Calculated properties

a Sb2 Sr2 Te1(101) slab (space group I4/mmm) (12.5 Å film) was studied in r²SCAN (remark: doubtful: the gap is so narrow that the bands may be crossed or inverted), where its calculated band gap equals 0.1 eV.

Within HISS+SOC, a K2 Na1 O4 Sb1(100) slab (space group I-4) (15.3 Å film) is found to have a calculated smallest direct gap of 5.087 eV.

Within PBEsol, ordered Mg₀.₅Cd₀.₅S₀.₇₅Se₀.₂₅ (space group Pmmm) is found to have a longitudinal speed of sound in a polycrystal of 5.310 km/s, a transverse speed of sound in a polycrystal of 2.962 km/s and an elastic Debye temperature of 365.1 K.

Experiment gives undoped NiMoO4 (monoclinic alpha-NiMoO4, C2/m) a band gap of 2.35 eV (powder, UV-Vis absorption). Within r2SCAN+rVV10, a Fe_Ni center (site 2 of 2) in alpha-NiMoO₄ (1 in 4) is found to have a calculated widest gap near the Fermi level of 1.337 eV and a calculated gap between filled and empty levels of 0.303 eV.

Within r²SCAN, ordered BaSb₁.₅As₀.₅P (space group P1) is found to have a formation energy of -0.7 eV/atom.

Within PBEsol, a Ca1 O6 Ra2 W1(110) slab (space group Fm-3m) (9.0 Å film) (remark: doubtful: the cell isn't fully relaxed) is found to have a surface energy of 1.0 J/m2.

Within MACE-MPA-0 (machine-learned potential), CuCdHgAlSe4 (space group I-4) is found to have an elastic constant C44 of 26.09 GPa, a highest zone-centre vibration of the computed cell of 320.5 cm⁻¹, an energy of mixing from CuHg2AlSe4 and CuCd2AlSe4 in the I-4 structure of 0.020 meV/atom, a Poisson's ratio (Hill average) of 0.340, a longitudinal speed of sound in a polycrystal of 3.546 km/s and a transverse speed of sound in a polycrystal of 1.748 km/s.

Within r²SCAN, a H_O center in alpha-Li₂O (1 in 16) is found to have a net spin moment of the cell of 1 μB and a largest spin moment on one atom of 0.027 μB.

Within PBEsol, S5 Sc5 Se1 (space group P-1) (remark: doubtful: it relaxed to a cell whose proportions differ from the given one's by over 8%) is found to have a volume of 19 Å³/atom.

The (100) surface of Mg7In2Ga2 (space group C2/m) (10.3 Å film) was studied in HSE06 (remark: doubtful), where its density of states within about 0.2 eV of the Fermi level equals 0.357 states/eV per atom.

Within PET-OMAD-S (machine-learned potential), an Ag3 Cu4(010) slab (space group Cm) (4.1 Å film) is found to have a surface energy of 1.5 J/m2.

Within HSE06, an As_P center in NaCl-type InP (1 in 27) (remark: doubtful) is found to have a density of states within about 0.4 eV of the Fermi level of 0.327 states/eV per atom.

Within r2SCAN+rVV10, Co1 Ni1 Pd1 (space group C2/m) is found to have a density of states within about 0.2 eV of the Fermi level of 0.786 states/eV per atom, a spin polarisation near the Fermi level of -67.28 % and a largest spin moment on one atom of 2.129 μB.

Within r²SCAN, Al7 Co1 Ir8 (space group Fd-3m) (far pair) is found to have a shortest distance between the two Co atoms of 5.175 Å.

A Sc_Ta center in Ir2 Si2 Ta1 Zr1 (space group P2₁/m) (1 in 4) was studied in r²SCAN, where its lattice constant a equals 6.475 Å, its lattice constant b equals 3.906 Å, its lattice constant c equals 7.340 Å, its mean distance from the doped site to its 15 nearest neighbours equals 3.006 Å and its change in volume per atom equals 0.987 %.

Within PBEsol, InCrO2 (space group R-3m) is found to have an elastic constant C13 of 64.76 GPa, an elastic constant C33 of 252.0 GPa, an elastic constant C44 of 35.35 GPa, a largest spin moment on one atom of 2.468 μB, a Poisson's ratio (Hill average) of 0.312 and a longitudinal speed of sound in a polycrystal of 5.694 km/s.

Within r²SCAN, Zr7TiSi4 (space group Amm2) is found to have a volume of 19 Å³/atom.

A Si_Mg× center in Ag1 Ba1 Mg2 Si1 (space group I4mm) (25-atom cell, from the pure elements) was studied in r²SCAN, where its formation energy equals 0.4 eV.

Al2 B1 In1 N4 (space group P-42m) was studied in DSH, where its calculated widest gap near the Fermi level equals 3.790 eV and its calculated gap between filled and empty levels equals 3.790 eV.

Within HSEsol, a (001) film of Mn1 Si2 (about 15 Å thick, with Sn for the outermost Si) is found to have a net magnetic moment of 0.5 μB/atom.

As5 Ga4 In3 P2 (space group Cm) was studied in r²SCAN, where its transverse speed of sound in a polycrystal equals 2.781 km/s and its elastic Debye temperature equals 317.4 K.

Ni1 Rh1 Zn2 (space group Fm-3m) was studied in LDA, where its density of states within about 0.2 eV of the Fermi level equals 0.351 states/eV per atom and its mean Fermi velocity equals 5.416 10⁵ m/s.

Within MACE-MPA-0 (machine-learned potential), As1 Sc2 Te1 (space group C2/m) is found to have a volume of 23 Å³/atom.

A N_Se center in Sb3 Se1 Zr5 (space group P6₃/mcm) (1 in 4) was studied in r²SCAN, where its density of states within about 0.4 eV of the Fermi level equals 0.523 states/eV per atom.

The (110) surface of NiB (space group I41/amd) (5.2 Å film) was studied in LDA, where its work function equals 5.6 eV.

ordered HfGa₀.₅Al₁.₅ (space group R-3m) was studied in HSE06, where its density of states within about 0.4 eV of the Fermi level equals 0.254 states/eV per atom.

Cu3 Na3 P2 S4 Se4 (space group P1) was studied in r²SCAN, where its mean distance from Se to its 2 nearest neighbours equals 2.334 Å.

Within r2SCAN+D3(BJ)-ATM, Cu1 Ga1 Sr2 (space group R3m) is found to have a density of states within about 0.4 eV of the Fermi level of 0.749 states/eV per atom.

Within PET-OMAD-S (machine-learned potential), a V_Si× center in Ca5 In1 Si2 (space group Fmmm) (32-atom cell, from the pure elements) is found to have a formation energy of 1.4 eV.

IrRh2Al4 (space group Cmmm) was studied in OFR2, where its volume equals 15 Å³/atom.

Within r2SCAN+D3(BJ)-ATM, As2 Pd7 Zr1 (space group I4/mmm) is found to have a volume of 16 Å³/atom.

Within r²SCAN, C2 N1 Ta1 Zr2 (space group P3m1) is found to have a lattice constant a of 3.251 Å, a lattice constant c of 7.947 Å, a density of 9.166 g/cm³, a mean distance to the nearest neighbour of 2.257 Å and a shortest distance between two atoms of 2.196 Å.